DFT results

Task: estimate the hybrid DFT (HSE06) result for O3PbRb2 [Pnma].
Answer: volume 20.5 Å³ per atom
Experimentally, it has a volume of 20.16 Å³/atom (diffraction).

Q: What does DFT (PBEsol) give for the (010) surface of Ca2Pt2In [C2/c] (8.5 Å film)?
A: The density of states within about 0.2 eV of the Fermi level is 0.451 states/eV per atom.

Q: What does DFT (PBEsol) give for AlGaNb2O8 [Cm]?
A: The formation energy is -2.70 eV per atom.

Q: What does DFT (LDA) give for Sn2GeBr6 [P-31m]?
A: The electron effective mass is 0.33 electron masses.

Q: What does BEEF-vdW give for Ca5SrZn6(010) surface [Cmmm] (7.8 Å film)?
A: The work function is 3.31 eV.

Q: What does DFT (r2SCAN) give for Zn(Ga) in AgBaGaGe2 [I-4m2] (1 in 5)?
A: The lattice constant a is 4.618 Å, the lattice constant c is 10.65 Å, the mean distance from the doped site to its 4 nearest neighbours is 2.673 Å and the change in volume per atom is -0.726 %.

Q: What does HISS+SOC give for As4Ga4SZn(11-20) surface [R3m] (6.0 Å film)?
A: The electron affinity is 4.53 eV.

Q: What does hybrid DFT (HSE06) give for a neutral Se vacancy (4-fold site) in Rb2Se5 [C2/m] (28-atom cell)?
A: The calculated widest gap near the Fermi level is 1.445 eV and the calculated gap between filled and empty levels is 0.000 eV.

Task: estimate the hybrid DFT (HSE06) result for Tl(In) in chalcopyrite CuInTe2 (1 in 10).
Answer: lattice constant a 6.254 Å, lattice constant c 12.55 Å, mean distance from the doped site to its 4 nearest neighbours 2.870 Å and change in volume per atom 0.300 %

Task: estimate the DFT (r2SCAN) result for Fe(Ru) in GaRu2V [Fm-3m] (1 in 16).
Answer: substitution energy 1.06 eV

Q: What does revTPSS give for CrS2Sb3Se6 [C2/m]?
A: The density of states within about 0.4 eV of the Fermi level is 0.302 states/eV per atom, the spin polarisation near the Fermi level is -0.97 % and the largest spin moment on one atom is 2.616 μB.

Task: estimate the DFT (r2SCAN) result for Ba2Ge2MgZn [C2/m].
Answer: formation energy -0.56 eV per atom

Q: What does DFT (LDA) give for As2O3 [C2]?
A: The hole mass (harmonic mean over directions) is 1.273 m_e.

Task: estimate the r2SCAN+rVV10 result for Cr2Pt4Rh3(001) surface [C2/m] (22.9 Å film) (remark: not the ground state; doubtful).
Answer: magnetic moment 0.37 μB per atom

Q: What does DFT (r2SCAN) give for BiCY3 [P6_3/mmc]?
A: The volume is 24.5 Å³ per atom.

Q: What does hybrid DFT (HSE06) give for Ca(La) (8-fold site) in La5Mg4Sr [P4/mmm] (1 in 20)?
A: The substitution energy is 0.13 eV.

Q: What does PET-OMAD-S (machine-learned potential) give for Li(i)[0] in AsGa6N3P2 [Pm] (24-atom cell, from the pure elements)?
A: The formation energy is -0.31 eV.

Q: What does DFT (r2SCAN) give for H(i)[0] in BK2LiO3 [C2] (28-atom cell)?
A: The calculated widest gap near the Fermi level is 3.024 eV and the calculated gap between filled and empty levels is 0.659 eV.

Task: estimate the DFT (LDA) result for Mo3Ti [Fm-3m] (remark: doubtful: it includes the strain energy of another functional's geometry).
Answer: formation energy -0.12 eV per atom

Task: estimate the DFT (r2SCAN) result for the (010) surface of ZnSnAsSb [Cc] (8.6 Å film).
Answer: surface energy 0.57 J/m²

Q: What does HISS+SOC give for BiO5RbSr2(100) surface [Immm] (8.5 Å film)?
A: The ionization energy is 5.76 eV.

Q: What does hybrid DFT (HSE06) give for MgO3Zn2(11-20) surface [P-3m1] (9.0 Å film)?
A: The surface energy is 1.82 J/m².

Task: estimate the DFT (PBEsol) result for In5GaSb6 [C2].
Answer: lowest optical phonon at the zone centre (negative if imaginary) 37.72 cm⁻¹

Q: What does hybrid DFT (HSE06) give for Co(Rh) in IrMg4RhSn2 [P-6m2] (1 in 4)?
A: The density of states within about 0.4 eV of the Fermi level is 0.340 states/eV per atom.

Task: estimate the LAK result for BiCs4O5Sb [Cm] (remark: doubtful).
Answer: electron effective mass 0.98 electron masses

Q: What does LAK give for a neutral Te vacancy (next to 1 Cd and 3 Mg) in MgCd5S4Te2 [P3m1] (36-atom cell, from the pure elements) (remark: doubtful: it includes the strain energy of another functional's geometry)?
A: The formation energy is 2.47 eV.

Task: estimate the PBEsol+DMFT result for FeTa3W2 [P4/mmm].
Answer: largest lasting moment of a d shell in the paramagnet 0.517 μB and largest instantaneous moment of a d shell 1.829 μB

Q: What does DFT (r2SCAN) give for a neutral N vacancy in HgZnC4N4Se4 [P1] (28-atom cell) (remark: doubtful: it relaxed to a cell whose proportions differ from the given one's by over 8%)?
A: The calculated widest gap near the Fermi level is 0.982 eV and the calculated gap between filled and empty levels is 0.982 eV.

Q: What does r2SCAN+SOC give for Ir(Ag) in L12 AgPt3 (1 in 8)?
A: The density of states within about 0.4 eV of the Fermi level is 0.937 states/eV per atom.

Q: What does DFT (PBEsol) give for AuI7Pb2(100) surface [P-1] (8.6 Å film)?
A: The electron affinity is 4.92 eV.

Task: estimate the OFR2 result for S substituting for O (next to 4 Nd) in Nd2Sn2O7 [Fd-3m] (1 in 28).
Answer: calculated widest gap near the Fermi level 1.148 eV and calculated gap between filled and empty levels 1.148 eV
When undoped Nd2Sn2O7 (pyrochlore, Fd-3m) is measured, the band gap is 3.5 eV.

Q: What does HSEsol give for As3In5PSb(100) surface [Imm2] (8.7 Å film) (remark: doubtful: it includes the strain energy of another functional's geometry)?
A: The surface energy is 0.57 J/m².